First-principles data

[DFT (PBE)] MgIn2S4 [#227]: volume = 23 Å³ per atom [experiment: volume = 21.80 Å³/atom (diffraction)]